DFT results

[r2SCAN+D3(BJ)] SbBr3 (space group R-3): cell volume per atom = 35.6 Å3/atom [observed: SbBr3 (P212121): volume = 34.39 Å³/atom (diffraction)]
[r2SCAN meta-GGA] CrVO3 (space group R3c, no. 161) (remark: not the ground state): cell volume per atom = 10.0 Å3/atom
[GGA-PBEsol] MnReSb8 (space group P1): cell volume per atom = 25.6 Å3/atom
[PBE+D3(BJ)] Bi2InSbTe6 (space group Pm): cell volume per atom = 32.2 Å3/atom
[PBE+D3(BJ)] WHfMo2S5Se3 (space group Pm, no. 6): cell volume per atom = 19.1 Å3/atom
[DFT-LDA] HfZrCl8 (space group P2, no. 3): cell volume per atom = 23.4 Å3/atom
[PBE+D3(BJ)] WMoS4 (space group Cm): cell volume per atom = 17.3 Å3/atom
[r2SCAN meta-GGA] CdGa2O4 spinel: cell volume per atom = 11.4 Å3/atom
[DFT-LDA] fcc Pt: cell volume per atom = 14.8 Å3/atom [observed: volume = 15.09 Å³/atom (diffraction)]
[EAM (force field)] Co2Ag (space group I4/mmm, no. 139): cell volume per atom = 13.3 Å3/atom
[GGA-PBEsol] Ca2ZnN2 (space group I4/mmm, no. 139): cell volume per atom = 15.7 Å3/atom [observed: volume = 16.26 Å³/atom (diffraction)]
[GGA-PBE] ScInSiGeO7 (space group P1, no. 1): cell volume per atom = 12.6 Å3/atom
[GGA-PBEsol] Pb3S2Se (space group I4/mmm, no. 139): cell volume per atom = 26.6 Å3/atom
[GGA-PBE] NiRu (space group R-3m, no. 166): cell volume per atom = 12.5 Å3/atom
[GGA-PBEsol] Sc2InGaN4 (space group P4/mmm, no. 123): cell volume per atom = 11.2 Å3/atom
[GGA-PBEsol] SnSi3C4 (space group P3m1, no. 156): cell volume per atom = 11.7 Å3/atom
[PET-MAD-S 1.6 (machine-learned potential)] HfTi3O8 (space group I-42m, no. 121): cell volume per atom = 10.2 Å3/atom
[PET-MAD-S 1.6 (machine-learned potential)] In3AlAsP2Sb (space group Ima2, no. 46): cell volume per atom = 27.2 Å3/atom
[r2SCAN+D3(BJ)] AsSbS3 (space group C2/m, no. 12): cell volume per atom = 23.8 Å3/atom
[SevenNet-l3i5 (machine-learned potential)] K4TaBiSb2O12 (space group I4/mmm): cell volume per atom = 13.6 Å3/atom
[GGA-PBE] MgSnN2 (space group R3m, no. 160): cell volume per atom = 14.5 Å3/atom
[GGA-PBEsol] ZrSnGeSiO8 (space group Pm, no. 6): cell volume per atom = 10.5 Å3/atom
[GGA-PBEsol] Cd5S3SeTe (space group R3m, no. 160): cell volume per atom = 27.1 Å3/atom
[GGA-PBE] LiNaS (space group F-43m, no. 216): cell volume per atom = 19.9 Å3/atom
[PET-OMAD-S (machine-learned potential)] GeSi2 (space group I-4m2): cell volume per atom = 20.8 Å3/atom
[PBE+D3(BJ)] TaSe2 (space group P6_3/mmc, no. 194): cell volume per atom = 21.4 Å3/atom [observed: volume = 21.58 Å³/atom (diffraction)]
[PET-OMat-S (machine-learned potential)] TaAs2 (space group C2/m, no. 12): cell volume per atom = 18.4 Å3/atom
[WC] Ti2TaNbSi8 (space group Pm, no. 6): cell volume per atom = 14.4 Å3/atom
[PBE+D3] zincblende InSb (space group F-43m, no. 216): cell volume per atom = 36.0 Å3/atom [observed: volume = 34.12 Å³/atom (diffraction)]
[PET-OMat-S (machine-learned potential)] half-Heusler ZrCoSb (space group F-43m, no. 216): cell volume per atom = 18.9 Å3/atom
[GGA-PBE] zinc-blende GeC (space group F-43m): cell volume per atom = 12.2 Å3/atom
[MACE-MPA-0 (machine-learned potential)] TaHfCo3Ga (space group P-6m2, no. 187): cell volume per atom = 13.6 Å3/atom